TiTaGe2Si2 (F222) was studied in DFT-r2SCAN, where its volume per atom equals 15.1 A^3/atom.
Within rVV10+U, ordered PbZr₀.₅Ti₀.₅O₃ (Pmm2, #25) is found to have a volume per atom of 14.2 A^3/atom.
Bi₄Se₃ (R-3m, #166) was studied in DFT-PBEsol, where its calculated bandgap energy equals 0.00 eV.
Pt₃NiGeSi₃ (Pm, #6) (under 4 GPa pressure) was studied in DFT-PBE, where its longest Ge bond length in the first coordination shell equals 2.778 Å and its dilatation ΔV/V equals -2.296 %.
Pb₂Zn₃S₄Se (R3m, #160) was studied in PET-OMAD-S (machine-learned potential) (remark: without LO-TO splitting), where its highest optical phonon frequency at Γ equals 322 cm⁻¹.
PbAl2TiO6 (I-42m) was studied in DFT-PBEsol (remark: doubtful), where its direction-averaged hole mass mh (harmonic mean) equals 0.778 m_0.
Within rev-vdW-DF2, NbSiC2 (P63mc) is found to have a volume per atom of 12.3 A^3/atom.
FePtNi₂ (Pmmm, #47) was studied in EAM (force field), where its volume per atom equals 11.5 A^3/atom.
Within DFT-PBEsol, Fe₂RuPd (P4/mmm, #123) (remark: not the ground state) is found to have a calculated bandgap energy of 0.00 eV.
ordered LaGa₀.₅Al₀.₅O₃ (R-3, #148) was studied in DFT-PBEsol, where its E_form equals -3.08 eV atom⁻¹.
Within DFT-PBEsol, IrCu (P-6m2, #187) ((0001) biaxial strain, ε = +2.25%) is found to have a density of electronic states g(E) within roughly 0.2 eV on either side of the Fermi level of 1.312 states/eV per atom, an average vF of 2.747 10⁵ m/s, an energy relative to the unstrained structure of 21.39 meV/atom and a direction-averaged in-plane stress σip (positive for tension) of 10.98 GPa.
AuGaBr₄ (C2/m, #12) was studied in DFT-r2SCAN (remark: doubtful: it includes the strain energy of another functional's geometry), where its E_form equals -0.67 eV atom⁻¹.
Within DFT-PBE, Tl₃InGa₂C₃ (P-62m, #189) is found to have a density of electronic states g(E) within roughly 0.2 eV on either side of the Fermi level of 0.289 states/eV per atom.
Within DFT-PBEsol, CaMgOS (Cm) (remark: doubtful: the cells may differ in a second way, such as a distortion that only some of them made, so their differences needn't come from the stated change) is found to have a relative energy E_rel (reference: R3m ordering) of -11.61 meV/atom.
Within DFT-PBEsol, BaCuAs (P6₃/mmc, #194) (under 1 GPa pressure) is found to have a density of electronic states g(E) within roughly 0.2 eV on either side of the Fermi level of 0.140 states/eV per atom.
Within CHGNet 0.3.0+D3(BJ) (machine-learned potential), YAl₂N₃ (P3m1, #156) (remark: without LO-TO splitting) is found to have a highest optical phonon frequency at Γ of 760 cm⁻¹.
ordered Hf₀.₇₅Ti₀.₂₅O₂ (Cmmm, #65) (in the Hf₃ZrO₈ lattice) was studied in DFT-r2SCAN, where its lowest Γ-point phonon frequency excluding acoustic modes (imaginary reported as negative) equals -288.2 cm⁻¹.
Within WC, magnesium sulfide (P6₃mc, #186) is found to have a calculated bandgap energy of 3.28 eV.
Within DFT-PBEsol, Sc₆CoTe₂ (P-62m, #189) is found to have a unit-cell edge length a of 7.652 Å, a lattice parameter c of 3.696 Å, a mass density of 5.173 g cm⁻³, a mean nearest-neighbor separation of 2.806 Å, a minimum distance from Co to its nearest neighbors of 2.580 Å and a longest Co bond length in the first coordination shell of 2.580 Å. Experiment gives Sc6CoTe2 (P-62m) a = 7.718 Å (polycrystal, 295 K, powder X-ray diffraction).
Within PET-MAD-S 1.6 (machine-learned potential), ordered Ga₀.₁₂₅Al₀.₈₇₅P (Pm, #6) (-1% uniaxial deformation along [010]) is found to have a volume per atom of 20.5 A^3/atom.
Within DFT-PBEsol, ordered Hf₀.₅Zr₀.₂₅Ti₀.₂₅O₂ (P2/m, #10) (+1.5% uniaxial deformation along [001]) is found to have a longest Hf bond length in the first coordination shell of 2.087 Å and an average transverse strain of -0.575 %.
Zr₄CoHg (I422, #97) was studied in r2SCAN+rVV10, where its density of electronic states g(E) within roughly 0.2 eV on either side of the Fermi level equals 1.155 states/eV per atom.
Within DFT-PBE, MAX-phase niobium gallium carbide is found to have an E_form of -0.61 eV atom⁻¹.
Within DFT-PBE, Ni₃Cu₅ (P2/m, #10) is found to have a minimum distance from Ni to its nearest neighbors of 2.515 Å and a longest Ni bond length in the first coordination shell of 2.555 Å.
ordered Ta₀.₅Nb₀.₅As₀.₅P₀.₅ (Imm2, #44) ((010) biaxial strain, ε = -2.4%) was studied in DFT-PBE, where its volume per atom equals 16.4 A^3/atom.
In₂GaAs₃ (I-4m2, #119) (in the In₂GaP₃ lattice) was studied in PET-MAD-S 1.6 (machine-learned potential), where its c44 equals 40.08 GPa, its ν (Hill average) equals 0.360, its speed of sound (longitudinal, polycrystalline) equals 4.651 km s⁻¹, its transverse sound velocity vt of the polycrystalline aggregate equals 2.178 km s⁻¹ and its Debye temperature ΘD from the average sound velocity equals 253.8 K.
YIn₃ (Pm-3m, #221) (in the YTl₃ lattice) was studied in SCAN (remark: doubtful), where its average vF equals 7.281 10⁵ m/s.
Within rSCAN, HfSn3Se8 (Pm-3m) (at 8 GPa) is found to have a density of electronic states g(E) within roughly 0.4 eV on either side of the Fermi level of 0.626 states/eV per atom.
Within DFT-PBE, Bi2FeAlO6 (R-3) (-1% biaxial strain in the (0001) plane) (remark: doubtful) is found to have a direction-averaged hole mass mh (harmonic mean) of 3.661 m_0.
Within DFT-PBEsol, gamma-Si3N4 (Fd-3m) is found to have an E_form of -1.19 eV atom⁻¹. When it is measured, the formation enthalpy is -776 kJ/mol (powder, oxide melt drop solution calorimetry).
WMo3Se6Te2 (P3m1) (-2% uniaxial strain along [1-100]) was studied in rev-vdW-DF2 (remark: doubtful), where its CBM effective mass equals 0.54 m_0.
ordered AgTa₀.₅Nb₀.₅O₃ (R3, #146) ((0001) biaxial strain, ε = +1.5%) was studied in DFT-PBEsol, where its CBM effective mass equals 0.69 m_0.